{"formula": "RbPb2F5", "sg": "Immm", "case": "(013) surface", "xc": "r2SCAN+rVV10", "surface energy γ [J/m²]": 0.24}
{"formula": "tetragonal Sr4As2O", "sg": "I4/mmm", "xc": "DFT (r2SCAN)", "ΔHf [eV per atom]": -1.85}
{"formula": "C40 vanadium disilicide", "xc": "DFT (r2SCAN)", "ΔHf [eV per atom]": -0.46, "experimental value": "formation enthalpy -112 kJ/mol (give or take 0.021, by high-temperature calorimetry)"}
{"formula": "cubic BaSnO3", "sg": "Pm-3m", "xc": "r2SCAN+rVV10", "elastic shear modulus [GPa]": 106, "Young's modulus of elasticity [GPa]": 261, "experimental value": "shear modulus 99.9 GPa (polycrystal, 95% dense, ultrasonic pulse-echo), Young's modulus 244 GPa (ceramic, 298 K, 95% dense)"}
{"formula": "monoclinic Ni4Pt5", "sg": "C2/m", "xc": "DFT (r2SCAN)", "crystallographic density Dx [g cm⁻³]": 16.61, "energy above the convex hull of competing phases [meV per atom]": 39, "energy of cohesion [eV per atom]": 5.31, "N(EF) [per eV per atom]": 1.07}
{"formula": "monoclinic Cs3InO3", "sg": "P21/c", "xc": "DFT (r2SCAN)", "net spin moment [Bohr magnetons per atom]": 0.00}
{"formula": "triclinic SrSi7P10", "sg": "P1", "xc": "AFQMC on cohesion (with the RPA's size correction)", "E_coh (AFQMC) [eV per atom]": 4.254, "fraction of the cohesive energy due to electron correlation [%]": 47}
{"formula": "Zn5TeS4", "sg": "I-4m2", "xc": "DFT (r2SCAN)", "crystallographic density Dx [g cm⁻³]": 4.56, "energy above the convex hull of competing phases [meV per atom]": 41, "energy of cohesion [eV per atom]": 3.00}
{"formula": "CuPt-ordered InGaP2", "sg": "R3m", "xc": "r2SCAN+rVV10", "net spin moment [Bohr magnetons per atom]": 0.00}
{"formula": "triclinic Na6Cu9(PO4)8", "sg": "P-1", "xc": "r2SCAN+U", "ΔHf [eV per atom]": -2.00}
{"formula": "Au7Tl2", "sg": "R-3m", "case": "(01-15) surface", "xc": "DFT (r2SCAN)", "surface energy γ [J/m²]": 0.63}
{"formula": "tetragonal Li2CdGeSe4 (112) surface", "sg": "I-4", "xc": "DFT (r2SCAN)", "surface energy γ [J/m²]": 0.48}
{"formula": "α-aluminum fluoride", "sg": "R-3c", "xc": "diffusion Monte Carlo on cohesion (with LDA's fixed nodes)", "diffusion Monte Carlo cohesive energy [eV per atom]": 5.45, "experimental value": "cohesive energy 2067.5 kJ/mol, or 5.3571 eV per atom (298.15 K, enthalpy of atomisation at 298 K)"}
{"formula": "rhombohedral ZrGeO3", "sg": "R-3", "xc": "HSE06+D3", "computed band gap [eV]": 2.89}
{"formula": "orthorhombic ordered SnSe0.5S0.5", "sg": "Pmc21", "xc": "r2SCAN+rVV10", "atomic volume [Å^3/atom]": 25.9}
{"formula": "hexagonal InMo3Te3", "sg": "P63/m", "xc": "r2SCAN+rVV10", "elastic shear modulus [GPa]": 25, "Young's modulus of elasticity [GPa]": 63}